DFT results

At the DFT (r2SCAN) level, ZrAl₂Ga in P4/mmm shows a density of 5.265 g/cm³, a mean distance to the nearest neighbour of 2.882 Å, a lattice constant a of 4.076 Å, a lattice constant c of 4.080 Å and a mean distance from the Al site to its 12 nearest neighbours of 2.883 Å.
According to DFT-PBEsol, GeSnTeSe in Cm has a density of 6.261 g/cm³, a mean distance to the nearest neighbour of 2.687 Å, a lattice constant a of 14.23 Å, a lattice constant b of 4.170 Å, a lattice constant c of 8.813 Å and a β of the conventional cell of 126.2 °.
At the DFT (r2SCAN) level, MoNi₂Zn in P4/mmm shows a density of 9.463 g/cm³, a mean distance to the nearest neighbour of 2.535 Å, a lattice constant a of 2.631 Å, a lattice constant c of 7.066 Å and a mean distance from the Ni site to its 12 nearest neighbours of 2.588 Å.
According to DFT (r2SCAN), Mg₃GeN₃ in R3̄ has a density of 3.353 g/cm³, a mean distance to the nearest neighbour of 1.962 Å, a lattice constant a of 8.526 Å, a lattice constant c of 8.852 Å and a mean distance from the Mg site to its 4 nearest neighbours of 2.143 Å.
According to DFT (r2SCAN), SrRu₂As₂ in I4/mmm has a density of 7.352 g/cm³, a mean distance to the nearest neighbour of 2.606 Å, a lattice constant a of 4.168 Å, a lattice constant c of 11.43 Å and a mean distance from the Ru site to its 4 nearest neighbours of 2.414 Å. In experiments on SrRu2As2 (I4/mmm), a = 4.171, c = 11.184 Å (ThCr2Si2-type tetragonal, powder XRD).
According to DFT (r2SCAN), CrFeCoSn in F4̄3m (remark: doubtful: the cells may be in different spin or electronic states, so their differences needn't come from the stated change) has a density of 8.410 g/cm³, a mean distance to the nearest neighbour of 2.636 Å, a lattice constant a of 6.086 Å and a mean distance from the Sn site to its 8 nearest neighbours of 2.636 Å.
According to DFT-PBEsol, Hg₃Zn₂S₅ in R3m has a density of 6.510 g/cm³, a mean distance to the nearest neighbour of 2.415 Å, a lattice constant a of 3.986 Å, a lattice constant c of 49.65 Å and a mean distance from the S site to its 4 nearest neighbours of 2.459 Å.
At the DFT-PBEsol level, CsRbPb2F6 in Pm shows a density of 5.180 g/cm³, a mean distance to the nearest neighbour of 2.344 Å, a lattice constant a of 4.684 Å, a lattice constant b of 6.236 Å, a β of the conventional cell of 93.23 ° and a mean distance from the Pb site to its 3 nearest neighbours of 2.223 Å.
According to DFT (r2SCAN), In₂Ga₃P₃Te₂Se in Pmm2 has a density of 5.050 g/cm³, a mean distance to the nearest neighbour of 2.467 Å, a lattice constant a of 4.047 Å, a lattice constant b of 12.33 Å, a lattice constant c of 5.707 Å and a mean distance from Se to its 2 nearest neighbours of 2.543 Å.
According to DFT (r2SCAN), ZnMoPt₆ in P4/mmm has a density of 18.43 g/cm³, a mean distance to the nearest neighbour of 2.751 Å, a lattice constant a of 3.923 Å, a lattice constant c of 7.799 Å and a mean distance from the Zn site to its 12 nearest neighbours of 2.783 Å.
According to HSE06+D3, Zn3Ga3Te2SeI3 in P31m has a density of 5.032 g/cm³, a mean distance to the nearest neighbour of 2.544 Å, a lattice constant a of 6.971 Å, a lattice constant c of 8.784 Å and a mean distance from the Zn site to its first shell of neighbours of 2.399 Å.
According to DFT (r2SCAN), Zr₃CoNi₂Ga₃ in P6̄2m has a density of 7.847 g/cm³, a mean distance to the nearest neighbour of 2.572 Å, a lattice constant a of 6.835 Å, a lattice constant c of 3.447 Å and a mean distance from the Ga site to its 12 nearest neighbours of 2.821 Å.
According to DFT (r2SCAN), Y2Pt6B in Fm-3m has a density of 15.34 g/cm³, a mean distance to the nearest neighbour of 2.332 Å, a lattice constant a of 8.380 Å and a mean distance from the Pt site to its first shell of neighbours of 2.151 Å.
According to DFT (r2SCAN), CsVTeSe₂ in P1̄ has a density of 4.617 g/cm³, a mean distance to the nearest neighbour of 2.649 Å, a lattice constant a of 6.565 Å, a lattice constant b of 7.655 Å and a mean distance from Te to its 2 nearest neighbours of 2.663 Å.
At the DFT (r2SCAN) level, InGaAlSb₃ in Cm shows a density of 5.136 g/cm³, a mean distance to the nearest neighbour of 2.689 Å, a lattice constant a of 14.74 Å, a lattice constant b of 4.446 Å, a lattice constant c of 6.292 Å and a β of the conventional cell of 115.2 °.
At the r²SCAN+D3(BJ) level, InTe in R-3m shows a density of 5.574 g/cm³, a mean distance to the nearest neighbour of 2.812 Å, a lattice constant a of 4.325 Å, a lattice constant c of 26.75 Å and a mean distance from the In site to its 4 nearest neighbours of 2.830 Å. When InTe (tetragonal, I4/mcm) is measured, the density is 6.29 g/cm³.
At the DFT (r2SCAN) level, CaCd3ZnTe5 in R3m shows a density of 5.062 g/cm³, a mean distance to the nearest neighbour of 2.804 Å, a lattice constant a of 4.609 Å, a lattice constant c of 57.81 Å and a mean distance from the Ca site to its 4 nearest neighbours of 3.007 Å.
At the DFT (r2SCAN) level, MgCdSe₂ in Pmc2₁ shows a density of 4.446 g/cm³, a mean distance to the nearest neighbour of 2.592 Å, a lattice constant a of 4.282 Å, a lattice constant b of 7.389 Å, a lattice constant c of 6.956 Å and a shortest distance from Cd to another atom of 2.656 Å.
At the DFT (r2SCAN) level, V₃MoSi₂ in Fmm2 shows a density of 6.270 g/cm³, a mean distance to the nearest neighbour of 2.468 Å, a lattice constant a of 4.861 Å, a lattice constant b of 8.168 Å, a lattice constant c of 8.137 Å and a mean distance from the V site to its 15 nearest neighbours of 2.844 Å.
At the DFT (r2SCAN) level, LiAlS₂ in P6₃/mmc shows a density of 2.089 g/cm³, a mean distance to the nearest neighbour of 2.296 Å, a lattice constant a of 3.563 Å, a lattice constant c of 14.18 Å and a mean distance from the Li site to its 2 nearest neighbours of 2.251 Å.
According to DFT (r2SCAN), Co2Si2Ge in P-3m1 has a density of 6.687 g/cm³, a mean distance to the nearest neighbour of 2.266 Å, a lattice constant a of 3.899 Å, a lattice constant c of 4.654 Å and a mean distance from the Si site to its 11 nearest neighbours of 2.561 Å.
At the DFT (r2SCAN) level, RbK₂NaBr₄ in P2/m shows a density of 2.985 g/cm³, a mean distance to the nearest neighbour of 3.215 Å, a lattice constant a of 8.005 Å, a lattice constant b of 4.628 Å, a lattice constant c of 8.055 Å and a β of the conventional cell of 109.3 °.
At the DFT-PBEsol level, Pd₈NiPt in Cmmm shows a density of 12.89 g/cm³, a mean distance to the nearest neighbour of 2.689 Å, a lattice constant a of 3.846 Å, a lattice constant b of 19.27 Å, a lattice constant c of 3.841 Å and a mean distance from Ni to its 12 nearest neighbours of 2.687 Å.
According to DFT (r2SCAN), BeAl2Te2Se2 in P1 has a density of 4.384 g/cm³, a mean distance to the nearest neighbour of 2.374 Å, a lattice constant a of 5.589 Å, a lattice constant b of 5.680 Å, a lattice constant c of 6.873 Å and a mean distance from Te to its 3 nearest neighbours of 2.575 Å.